At the r2SCAN+D3(BJ) level, ZrPtSe4 in #10 shows a unit-cell parameter a of 6.062 Å, a unit cell dimension b of 3.758 Å, a cell parameter along the c axis of 6.161 Å, a mass density of 7.129 g/cc, a ⟨dNN⟩ of 2.574 Å and a conventional unit-cell parameter β of 92.17 deg.
At the r2SCAN level, TlPbI2Br in #47 (at 1.5 GPa) shows a unit-cell parameter a of 4.223 Å, a unit cell dimension b of 5.646 Å, a cell parameter along the c axis of 8.385 Å, a mass density of 6.190 g/cc, a ⟨dNN⟩ of 3.199 Å and a shortest Br–neighbor distance in the first coordination shell of 2.823 Å.
At the r2SCAN level, La2RhPt3Sn4 in #115 (at 2 GPa) shows a unit-cell parameter a of 4.541 Å, a cell parameter along the c axis of 10.75 Å, a mass density of 10.80 g/cc, a ⟨dNN⟩ of 2.798 Å, a shortest Rh–neighbor distance in the first coordination shell of 2.642 Å and a longest Rh–neighbour distance in the first coordination sphere of 2.642 Å.
According to r2SCAN, Rb2WClI2Br3 in Fmm2 (+1% uniaxial strain along [100]) has a unit-cell parameter a of 10.95 Å, a unit cell dimension b of 11.11 Å, a cell parameter along the c axis of 10.40 Å, a mass density of 4.639 g/cc, a ⟨dNN⟩ of 2.817 Å and a shortest Rb–neighbor distance in the first coordination shell of 3.770 Å.
At the r2SCAN level, CaY2TiP4 in #10 shows a unit-cell parameter a of 6.699 Å, a unit cell dimension b of 3.902 Å, a cell parameter along the c axis of 6.821 Å, a mass density of 3.839 g/cc, a ⟨dNN⟩ of 2.688 Å and a conventional unit-cell parameter β of 109.0 deg.
At the PBEsol level, TaNb3As4 in P21/m (at 3 GPa) shows a unit-cell parameter a of 7.821 Å, a unit cell dimension b of 4.915 Å, a cell parameter along the c axis of 7.953 Å, a mass density of 9.080 g/cc, a ⟨dNN⟩ of 2.505 Å and an As-site bond distance averaged over the first neighbor shell of 2.691 Å.
When WO3 (monoclinic, P21/c) is measured, a = 7.297, b = 7.528, c = 7.68 Å (powder, P21/n setting, XRD Rietveld refinement, on the paper's own axes). When unstrained WO3 (P21/c) is measured, the density is 7.16 g/cm³ (crystalline, approximate). According to PBEsol, γ-tungsten trioxide (+1% biaxial strain in the (010) plane) has a unit-cell parameter a of 7.719 Å, a unit cell dimension b of 7.484 Å, a cell parameter along the c axis of 10.89 Å, a mass density of 6.913 g/cc, a ⟨dNN⟩ of 1.801 Å and a shortest W–neighbor distance in the first coordination shell of 1.781 Å.
At the r2SCAN level, UWN4 in #123 (+0.5% biaxial strain in the (001) plane) shows a unit-cell parameter a of 3.614 Å, a cell parameter along the c axis of 5.052 Å, a mass density of 12.03 g/cc, a ⟨dNN⟩ of 2.180 Å, a shortest N–neighbor distance in the first coordination shell of 2.168 Å and a longest N–neighbour distance in the first coordination sphere of 2.656 Å.
At the HSE06 level, Ba2Al2O5 in #123 (at 20 GPa) shows a unit-cell parameter a of 3.697 Å, a cell parameter along the c axis of 7.795 Å, a mass density of 6.370 g/cc, a ⟨dNN⟩ of 1.999 Å, a shortest Ba–neighbor distance in the first coordination shell of 2.590 Å and a longest Ba–neighbour distance in the first coordination sphere of 2.785 Å.
At the r2SCAN level, MgY2Ni4Si3 in #115 shows a unit-cell parameter a of 3.989 Å, a cell parameter along the c axis of 9.650 Å, a mass density of 5.635 g/cc, a ⟨dNN⟩ of 2.459 Å, a shortest Mg–neighbor distance in the first coordination shell of 2.423 Å and a longest Mg–neighbour distance in the first coordination sphere of 2.423 Å.
According to r2SCAN, Y3ScO6 in #148 has a unit-cell parameter a of 9.451 Å, a cell parameter along the c axis of 10.97 Å, a mass density of 4.787 g/cc and a ⟨dNN⟩ of 2.154 Å.
According to HSE06, Pb7SnS6Se2 in P2/m (-1.5% biaxial strain in the (100) plane) has a unit-cell parameter a of 7.442 Å, a unit cell dimension b of 4.177 Å, a cell parameter along the c axis of 13.87 Å, a mass density of 7.524 g/cc, a ⟨dNN⟩ of 2.958 Å and a shortest Pb–neighbor distance in the first coordination shell of 2.925 Å.
At the r2SCAN level, YNb2Ru3 in #123 shows a unit-cell parameter a of 3.165 Å, a cell parameter along the c axis of 10.36 Å, a mass density of 9.252 g/cc and a ⟨dNN⟩ of 2.736 Å.
Experimentally, PdAs2F12 (P-1) has a = 5.009, b = 5.383, c = 8.649 Å (single crystal, single-crystal diffraction, on the paper's own axes). According to r2SCAN+rVV10, PdAs2F12 in #2 has a unit-cell parameter a of 4.993 Å, a unit cell dimension b of 5.045 Å, a cell parameter along the c axis of 8.230 Å, a mass density of 4.294 g/cc and a ⟨dNN⟩ of 1.769 Å.
At the PBEsol level, Ti2MnIr2NiAl2 in P-4m2 shows a unit-cell parameter a of 4.195 Å, a cell parameter along the c axis of 6.003 Å, a mass density of 10.18 g/cc and a ⟨dNN⟩ of 2.565 Å.
At the PBEsol level, Ag3AuSb4Te4 in #1 (P1 order) shows a unit-cell parameter a of 4.460 Å, a unit cell dimension b of 7.500 Å, a cell parameter along the c axis of 10.41 Å, a mass density of 7.929 g/cc and a ⟨dNN⟩ of 2.782 Å.
At the HSE06 level, RbCuMnTe2 in #119 shows a unit-cell parameter a of 4.412 Å, a cell parameter along the c axis of 15.43 Å, a mass density of 5.077 g/cc, a ⟨dNN⟩ of 2.961 Å, a shortest Mn–neighbor distance in the first coordination shell of 2.744 Å and a longest Mn–neighbour distance in the first coordination sphere of 3.120 Å.
According to HSE06, Sn3Ge2SiN8 in #160 has a unit-cell parameter a of 6.035 Å, a cell parameter along the c axis of 14.76 Å, a mass density of 6.865 g/cc, a ⟨dNN⟩ of 1.923 Å, a shortest Si–neighbor distance in the first coordination shell of 1.781 Å and a longest Si–neighbour distance in the first coordination sphere of 1.848 Å.
According to r2SCAN, Sc2TeS in #160 (+1% biaxial strain in the (10-10) plane) has a unit-cell parameter a of 3.805 Å, a cell parameter along the c axis of 20.40 Å, a mass density of 4.821 g/cc, a ⟨dNN⟩ of 2.683 Å, a shortest Te–neighbor distance in the first coordination shell of 2.956 Å and a longest Te–neighbour distance in the first coordination sphere of 3.003 Å.
According to r2SCAN, Mg2RhAl3 in #166 (at 15 GPa) has a unit-cell parameter a of 5.047 Å, a cell parameter along the c axis of 12.07 Å, a mass density of 4.349 g/cc, a ⟨dNN⟩ of 2.616 Å, a shortest Al–neighbor distance in the first coordination shell of 2.484 Å and a longest Al–neighbour distance in the first coordination sphere of 2.957 Å.
At the r2SCAN+rVV10 level, Mn2CoS2O4 in #8 (+0.8% uniaxial strain along [010]) shows a unit-cell parameter a of 15.33 Å, a unit cell dimension b of 2.910 Å, a cell parameter along the c axis of 5.229 Å, a mass density of 4.228 g/cc, a ⟨dNN⟩ of 1.975 Å and a shortest Co–neighbor distance in the first coordination shell of 1.888 Å.
At the r2SCAN level, Pt6Ni5Si in #65 shows a unit-cell parameter a of 3.866 Å, a unit cell dimension b of 11.60 Å, a cell parameter along the c axis of 7.029 Å, a mass density of 15.72 g/cc and a ⟨dNN⟩ of 2.575 Å.
At the r2SCAN level, PdCuSn4 in #123 shows a unit-cell parameter a of 4.577 Å, a cell parameter along the c axis of 6.413 Å, a mass density of 7.971 g/cc, a ⟨dNN⟩ of 2.787 Å, a shortest Pd–neighbor distance in the first coordination shell of 2.804 Å and a longest Pd–neighbour distance in the first coordination sphere of 2.804 Å.
In the lab, Mg14Si5O24 (Pbam) shows a = 10.048, b = 14.178, c = 5.868 Å (diffraction, on the paper's own axes). In the lab, unstrained Mg14Si5O24 (anhydrous B, Pbam) shows a density of 3.435 g/cm³ (from X-ray cell). According to HSE06, Mg14Si5O24 in Pbam (-1% biaxial strain in the (001) plane) has a unit-cell parameter a of 9.956 Å, a unit cell dimension b of 14.04 Å, a cell parameter along the c axis of 5.903 Å, a mass density of 3.479 g/cc, a ⟨dNN⟩ of 1.811 Å and a shortest Mg–neighbor distance in the first coordination shell of 1.967 Å.